Calculated properties

AgCu2Al3In (space group Amm2) | r2SCAN meta-GGA | lattice constant a 4.025 Å | lattice constant b 4.038 Å | lattice constant c 27.37 Å | density 6.432 g/cm³ | mean distance to the nearest neighbour 2.668 Å
orthorhombic MgHg2SSe2 (space group Cmc2_1) | DFT-LDA | volume 26.1 Å³ per atom
cubic VMnFe4 (space group F-43m) | PBEsol+SOC (remark: doubtful) | net moment 1.74 μB per atom
Hf6PtSn (space group P3) | PET-MAD-S 1.6 (machine-learned potential) | volume 20.5 Å³ per atom
rhombohedral MnO (manganous oxide) (space group R-3m) | LDA+U | volume 10.4 Å³ per atom [observed: MnO (Fm-3m): volume 10.97 Å³/atom (diffraction)]
tetragonal Ba2IrO4 (space group I4/mmm), +2% biaxial strain parallel to (001), zero out-of-plane strain | HISS+SOC | density of states within about 0.2 eV of the Fermi level 0.206 states/eV per atom | energy relative to the unstrained cell 12.89 meV/atom | mean in-plane stress, positive in tension 6.366 GPa
rhombohedral RbKCl2F12 (space group R-3) | HSE06 hybrid DFT | calculated smallest direct gap 4.669 eV
rhombohedral Cu6Ge (space group R-3m), P = 2 GPa | r2SCAN meta-GGA | density of states within about 0.2 eV of the Fermi level 0.272 states/eV per atom
cubic antiperovskite Ba3SnO, under biaxial strain of -1.5% in the (001) plane | r²SCAN+SOC | volume 32.0 Å³ per atom [observed: unstrained Ba3SnO (Pm-3m): volume 32.34 Å³/atom (diffraction)]
Mo16AgAu (space group C2/m), +1.6% uniaxial strain along [100], other dimensions held | HSE12 | density of states within about 0.4 eV of the Fermi level 0.601 states/eV per atom
alpha-zinc pyrovanadate (space group C2/c), P = 1.5 GPa | HSE06 hybrid DFT | calculated band gap 3.88 eV
rhombohedral NiSnCl6 (nickel(II) hexachlorostannate(IV)) (space group R-3) | optB88-vdW | net moment 0.25 μB per atom
monoclinic SrCuMnGe2 (space group C2) | HSE06 hybrid DFT (remark: not the ground state; doubtful: it includes the strain energy of another functional's geometry) | energy relative to the I-4m2 order 79.22 meV/atom
KMnCl3 (space group Pm-3m), -1% biaxial strain in the (111) plane | HISS | net moment 0.00 μB per atom
rhombohedral C2GeSi (space group R3m), P = 2 GPa | rev-vdW-DF2 | density of states within about 0.2 eV of the Fermi level 0.246 states/eV per atom
orthorhombic HfRuSi (space group Pnma) | PET-OMat-S (machine-learned potential) | energy of formation -0.91 eV per atom
triclinic C16H48Ge4Tl2P2 (space group P-1) | BLYP+D3(BJ) (remark: doubtful) | hole mass (harmonic mean over directions) 9.107 m_e
Ga2InB3N6 (space group P-62m) | SCAN (remark: doubtful) | hole mass (harmonic mean over directions) 0.434 m_e
HfZrS6 (space group Pm) | rev-vdW-DF2 | calculated band gap 1.02 eV
trigonal Tl2CuNiCl6 (space group P-3m1) | r2SCAN meta-GGA | density 5.173 g/cm³ | mean distance to the nearest neighbour 2.605 Å | lattice constant a 6.853 Å | lattice constant c 5.870 Å | mean distance from the Tl site to its 12 nearest neighbours 3.503 Å
monoclinic Re2MoTe6 (space group C2/m), P = 8 GPa | optB88-vdW | density of states within about 0.2 eV of the Fermi level 0.485 states/eV per atom
HfSe2 (space group Pa-3) | WC (remark: doubtful: it includes the strain energy of another functional's geometry) | energy relative to the Pnma structure 115.9 meV/atom
Co4Pd3Ni3 (space group P3m1) | DFT (PBEsol) (remark: without LO-TO splitting) | top optical phonon 306 cm⁻¹
rhombohedral Rb3K2AgSb2 (space group R-3m) | PET-OMAD-S (machine-learned potential) | lowest optical phonon at the zone centre (negative if imaginary) 35.16 cm⁻¹